DFT results

ZrMo2O8 (zirconium molybdate) (P-3m1) | r²SCAN+D3(BJ) (remark: doubtful) | length of lattice vector c 5.696 Å
ZnAl2Se4 (zinc aluminum selenide) (R-3m) | r²SCAN+D3(BJ) (remark: doubtful: two programs disagree under rev-vdW-DF2) | length of lattice vector c 38.34 Å
GaSnBi (I4mm), biaxially strained by +0.5% in the (100) plane | r²SCAN | length of lattice vector c 12.25 Å | density 8.495 g/cm3 | mean nearest-neighbour (NN) spacing 3.062 Å | shortest Bi nearest-neighbour distance 3.150 Å | longest Bi bond length in the first coordination shell 3.598 Å | strain perpendicular to the (100) plane -0.553 %
HfCo6Ge6 (P6/mmm), biaxially strained by +0.8% in the (10-10) plane | r²SCAN | length of lattice vector c 7.741 Å | density 9.532 g/cm3 | mean nearest-neighbour (NN) spacing 2.441 Å | shortest Co nearest-neighbour distance 2.409 Å | longest Co bond length in the first coordination shell 2.618 Å | strain perpendicular to the (10-10) plane -0.513 %
SrMg2Ir4Si4 (I-42m), uniaxial [100] strain of -2% | r²SCAN | length of lattice vector c 8.118 Å | density 8.660 g/cm3 | mean nearest-neighbour (NN) spacing 2.456 Å | shortest Si nearest-neighbour distance 2.280 Å | longest Si bond length in the first coordination shell 2.448 Å | average Poisson strain 0.522 %
Hg3Zn2S5 (R3m), +1% biaxial strain in the (11-20) plane | HSE06 | length of lattice vector c 50.54 Å | density 6.235 g/cm3 | mean nearest-neighbour (NN) spacing 2.455 Å | shortest S nearest-neighbour distance 2.346 Å | longest S bond length in the first coordination shell 2.552 Å | strain perpendicular to the (11-20) plane -0.901 %
Ba2IrO4 (I4/mmm), biaxially strained by +0.8% in the (100) plane | r²SCAN | length of lattice vector c 13.47 Å | density 8.132 g/cm3 | mean nearest-neighbour (NN) spacing 2.224 Å | shortest Ir nearest-neighbour distance 1.992 Å | longest Ir bond length in the first coordination shell 2.067 Å | strain perpendicular to the (100) plane -0.643 % [expt.: unstrained Ba2IrO4 (K2NiF4-type layered perovskite, tetragonal, I4/mmm): a = 4.03, c = 13.333 Å]
KTlInTiCl6 (R3), biaxially strained by -1% in the (11-20) plane | HSE06 | length of lattice vector c 17.31 Å | density 3.350 g/cm3 | mean nearest-neighbour (NN) spacing 2.655 Å | shortest K nearest-neighbour distance 3.183 Å | longest K bond length in the first coordination shell 3.306 Å | strain perpendicular to the (11-20) plane 1.010 %
ordered Rb0.5K0.5HI2 (I422), uniaxial [100] strain of -1.5% | HSE06 | length of lattice vector c 27.40 Å | density 3.491 g/cm3 | mean nearest-neighbour (NN) spacing 2.370 Å | shortest K nearest-neighbour distance 3.727 Å | longest K bond length in the first coordination shell 3.828 Å | average Poisson strain 0.569 %
MgIrLi2 (P4/mmm) | PBEsol (remark: doubtful) | length of lattice vector c 4.142 Å
chalcopyrite zinc germanium arsenide (I-42d), uniaxial [100] strain of +2.4% | HSE06 | length of lattice vector c 11.13 Å | density 5.210 g/cm3 | mean nearest-neighbour (NN) spacing 2.453 Å | shortest As nearest-neighbour distance 2.443 Å | longest As bond length in the first coordination shell 2.479 Å | average Poisson strain -0.695 % [expt.: unstrained ZnGeAs2 (chalcopyrite, I-42d): a = 5.671, c = 11.153 Å (298 K), density 5.32 g/cm³]
γ-molybdenum monocarbide (P-6m2), uniaxial [1-100] strain of -2% | r²SCAN | length of lattice vector c 2.826 Å | density 8.772 g/cm3 | mean nearest-neighbour (NN) spacing 2.176 Å | shortest C nearest-neighbour distance 2.176 Å | longest C bond length in the first coordination shell 2.192 Å | average Poisson strain 0.436 % [expt.: unstrained MoC (WC type, P-6m2): density 8.774 g/cm³ (298 K, theoretical, from lattice constants); unstrained MoC (γ, hexagonal, P-6m2): c = 2.809 Å]
trigonal Se (P3121) | r²SCAN+D3(BJ) | length of lattice vector c 5.020 Å | density 4.853 g/cm3 | mean nearest-neighbour (NN) spacing 2.383 Å | shortest Se nearest-neighbour distance 2.383 Å | longest Se bond length in the first coordination shell 2.383 Å [expt.: a = 4.35, c = 4.96 Å (hexagonal (gray, γ), 291 K), density 4.79 g/cm³ (metallic, 298 K)]
SrMg2Hg2 (I4/mmm), +2.4% biaxial strain in the (100) plane | r²SCAN | length of lattice vector c 13.11 Å | density 6.819 g/cm3 | mean nearest-neighbour (NN) spacing 2.992 Å | shortest Sr nearest-neighbour distance 3.488 Å | longest Sr bond length in the first coordination shell 4.088 Å
Mg4LaAl3 (P4/mmm), -2% biaxial strain in the (100) plane | r²SCAN | length of lattice vector c 8.941 Å | density 2.804 g/cm3 | mean nearest-neighbour (NN) spacing 2.790 Å | shortest Al nearest-neighbour distance 2.457 Å | longest Al bond length in the first coordination shell 2.808 Å | strain perpendicular to the (100) plane 1.312 %
Hf4Nb4Mo (I4/mmm), -1.2% uniaxial strain along [100] | r²SCAN | length of lattice vector c 3.356 Å | density 11.29 g/cm3 | mean nearest-neighbour (NN) spacing 2.806 Å | shortest Mo nearest-neighbour distance 2.817 Å | longest Mo bond length in the first coordination shell 2.817 Å | average Poisson strain 0.393 %